When TaGa2N2 in P63/mmc, #194 is calculated with r²SCAN+rVV10, the heat of formation is -0.50 eV atom⁻¹.
We ran r²SCAN+rVV10 on CsCl-type RuV (spin-restricted) and found that its mean atomic volume is 13.2 A^3/atom. Experimentally, RuV (Pm-3m) has a volume of 13.37 Å³/atom (diffraction).
We ran HSE on Th2N2Se in P-3m1, #164 and found that its calculated smallest direct gap is 2.47 eV.
We ran r²SCAN on Be2W2BN5 in R3m and found that its electron DOS mass is 5.60 mₑ, its lightest principal electron mass is 0.85 mₑ, its effective electron mass m_n* in the direction of largest mass is 2.11 mₑ, its interband spacing to the next-higher band at the electron band edge is 0.47 eV, its density of states effective mass of holes m_dh is 0.53 mₑ and its minimum eigenvalue of the hole effective-mass tensor is 0.47 mₑ.
When UK2GeO6 in P42/m, #84 is calculated with r²SCAN+rVV10, the heat of formation is -2.60 eV atom⁻¹.
When Ga3Er5 in P63/mcm, #193 is calculated with r²SCAN, the heat of formation is -0.58 eV atom⁻¹.
We ran r²SCAN on Mg2PdIn2 in P4mm (wavelength: 633, thickness: 10) and found that its b* value is 1, its C*_ab is 1, its solar absorptance of a flat surface is 15 %, its T_vis (daylight, 10 nm thick film) is 19 %, its width of the photon-energy interval showing hyperbolic behaviour is 0.00 eV and its polarization contrast in reflectance at 633 nm is 1 points.
When Li5BaHg2 in R-3m is calculated with r²SCAN, the heat of formation is -0.25 eV atom⁻¹.
We ran GGA-PBEsol on Y2SbTe5 in Amm2, #38 and found that its heat of formation is -0.91 eV atom⁻¹.
When SnCsIF2 in Cm, #8 is calculated with r²SCAN, the theoretical density is 4.33 g/cm^3, the decomposition energy ΔE_d (compound minus competing phases) is 26 meV per atom and the crystal binding energy relative to isolated atoms is 3.53 eV atom⁻¹.
When Ru3Sc5 in P63/mcm, #193 is calculated with r²SCAN+rVV10, the current spin polarisation (positive for majority spin) is 0.0 %, the rms group velocity of electrons at the Fermi energy is 2.73 10⁵ m/s, the min. plasma freq. over all directions is 2.16 eV, the ρλ figure of merit is 21.3 10⁻¹⁶ Ω m², the ρλ figure of merit along the optimum axis is 12.5 10⁻¹⁶ Ω m² and the ρλ along the worst axis is 33.0 10⁻¹⁶ Ω m².
When ReTa2Ti in Fm-3m, #225 is calculated with r²SCAN, from the Fermi surface, the ⟨ħω_p⟩ is 4.49 eV.
When Ga2S3 in Pmmn, #59 is calculated with r²SCAN+rVV10 (remark: without LO-TO splitting), the maximum zone-center phonon frequency (no LO-TO splitting) is 445 cm⁻¹. Measurements on Ga2S3 (Cc) find a highest zone-centre phonon of 411 cm⁻¹ (powder, infrared spectroscopy).
We ran GGA-PBEsol on Ir3Zr3Hf2N in P63/mcm, #193 and found that its average linear CTE at room temperature from full quasi-harmonic PBEsol calculations is 9.7 ×10⁻⁶ K⁻¹ and its degree of compensation of positive thermal expansion by NTE modes at room temperature, calculated with PBEsol is 0.0 %.
We ran r²SCAN on KSm(CO3)2 in R-3 and found that its mean atomic volume is 14.6 A^3/atom.
We ran r²SCAN+rVV10 on CaBeSi in I41md and found that its mean atomic volume is 18.6 A^3/atom.
When VMnRb2Br6 in P21/c, #14 is calculated with r²SCAN+U+rVV10, the m_e* is 0.86 mₑ.
We ran r²SCAN+rVV10 on W2O2Cl3F in Cm, #8 and found that its mean atomic volume is 18.2 A^3/atom.
We ran GGA-PBEsol on AlY2Lu in P4/mmm, #123 and found that its theoretical density is 6.20 g/cm^3 and its DOS at the Fermi level is 1.12 per eV per atom.
When GeS2 in I-42d, #122 is calculated with r²SCAN, the electronic contribution to the dielectric constant is 5.32, the lowest optical phonon frequency is 102 cm⁻¹, the maximum zone-center phonon frequency with LO-TO splitting is 420 cm⁻¹, the highest principal index of refraction is 2.34 and the average Born effective charge of Ge is 3.02 e.
When AlBe2Ti2 in Fdd2, #43 is calculated with r²SCAN, the net magnetic moment μ is 0.30 μB/atom.
We ran r²SCAN on Al4MgB in P6/mmm, #191 and found that its solar absorptance of a flat surface is 23 %, its −ε′/ε″ (250 nm) is 1.79, its reflectance (250 nm) is 74 % and its T_vis (daylight, 10 nm thick film) is 16 %.
When MgCs2SiO4 in Cmc21, #36 is calculated with DD-r²SCANH with spin-orbit coupling, the DD-r²SCANH E_g(min. direct) − E_g(fundamental) is 0.03 eV.
When ZnRh2Fe in Fm-3m, #225 is calculated with r²SCAN, the highest magnetic moment on any atom is 3.38 μB, the J_s is 0.97 T, the modulus of the electron spin polarization P(E_F) is 18 % and the ferromagnetic stabilization energy relative to the lowest competing magnetic order is 68 meV per magnetic atom.
When HgCdI4 in P-4m2 is calculated with r²SCAN, the electron effective mass averaged in the layer plane from r2SCAN is 0.28 mₑ.
When SnNa4RbSb in R3m, #160 is calculated with r²SCAN, the heat of formation is -0.30 eV atom⁻¹.
We ran r²SCAN+rVV10 on HfRbCsO3 in Cmcm, #63 and found that its mean atomic volume is 20.9 A^3/atom.
We ran HSE06 with spin-orbit coupling on SnPbS2 in Pmc21, #26 and found that its calculated bandgap energy is 0.00 eV. In experiments on SnPbS2 (Pnma), the optical gap is 1.05 eV.
When WHgO4 in C2/c, #15 is calculated with an independent-particle absorption spectrum (r²SCAN, shifted to HSE06's gap), the birefringence Δn at 589 nm is 0.265, the index of refraction at 589 nm is 2.24 and the calculated offset of the absorption edge above E_g is 0.40 eV.
When NaLi2LaAs2 in P-3m1 is calculated with r²SCAN, the net magnetic moment μ is 0.00 μB/atom.
When AlPdCaSi in Cmcm, #63 is calculated with PBEsol with the coupling to phonons, the Sommerfeld constant γ is 6.59 mJ/(mol K²).
We ran r²SCAN on PbF2 in P-62c, #190 and found that its net magnetic moment μ is 0.00 μB/atom.